Simulation summary

We ran DFT (LDA) on P_Sn (next to 4 Sn) in ordered Si0.5Sn0.5 (P3m1) (substituted fraction x = 1/12) and found that its DOS within ~0.4 eV of EF is 0.174 states/eV per atom.

We ran DFT-PBEsol on the (010) face of CoFe intermetallic (Cmmm) (thickness t = 10.0 Å) and found that its total magnetic moment per atom is 2.18 μB per atom.

When ordered Zr0.5Ti0.5N (Cmmm) is calculated with WC, the DOS within ~0.4 eV of EF is 0.394 states/eV per atom.

We ran WC on InBP2 (P3m1) and found that its DOS within ~0.2 eV of EF is 0.128 states/eV per atom.

We ran DFT-PBE on Na8MgIn3Pb4 intermetallic (P-6m2) (remark: doubtful: the cell and its end members may not have kept one structure) and found that its enthalpy of mixing ΔH_mix from the P63/mmc end members Na2MgPb and Na2InPb is -3.977 meV atom⁻¹.

When the (111) surface of Ba (Fm-3m) (7.1 Å film) is calculated with DFT (r2SCAN), the average nearest-neighbour interatomic distance is 4.397 angstrom, the separation of the film's two opposite outermost atomic planes is 3.521 angstrom and the minimum interatomic distance is 4.397 angstrom.

When the (001) face of ordered PbSe0.5Te0.5 (P-1) (thickness t = 7.3 Å) is calculated with HSE06@PBE, the ionization energy is 4.41 eV.

We ran PET-MAD-S 1.6 (machine-learned potential) on Pd8GeSi7 (Pm) and found that its V/N is 14.9 Å³/atom.

When the (100) face of ordered NbAs0.5P0.5 (Imm2) (thickness t = 10.1 Å) is calculated with DFT-PBEsol, the DOS within ~0.2 eV of EF is 0.597 states/eV per atom.

When the (010) face of ordered W0.5Mo0.5Si2 (Pmmn) (thickness t = 15.7 Å) is calculated with DFT-PBE, the surface energy σ is 2.42 J m-2.

When V_Mg[0] in magnesium cadmium oxide MgCd2O3 (P-3m1) (24-atom supercell) is calculated with DFT-PBE, the net magnetic moment of the simulation cell (spin only) is 2 μ_B and the largest atomic spin magnetic moment is 0.204 μ_B.

We ran hybrid DFT (HSE06) on the (11-20) face of α-Mg3Bi2 (P-3m1) (thickness t = 4.7 Å) and found that its electron affinity is 3.35 eV.

We ran SevenNet-0 (machine-learned potential) on baddeleyite-type TiO2 (P21/c) and found that its V/N is 9.9 Å³/atom. Measurements on it find a volume of 8.68 Å³/atom (diffraction).

We ran PBE+D3(BJ) on monoclinic InSe and found that its a is 11.88 angstrom, its lattice parameter b is 4.136 angstrom, its c lattice constant is 4.497 angstrom, its D_calc is 6.235 g/cm^3, its average nearest-neighbour interatomic distance is 2.686 angstrom and its conventional unit cell angle β is 110.8 °. In experiments on InSe (phase not stated), the density is 5.55 g/cm³.

We ran DFT-PBEsol on the (110) face of tetragonal AgInS2 (thickness t = 6.2 Å) and found that its ionization energy is 5.84 eV.

When the (100) face of PdNi2 intermetallic (Immm) (thickness t = 5.3 Å) is calculated with BLYP, the WF is 3.98 eV.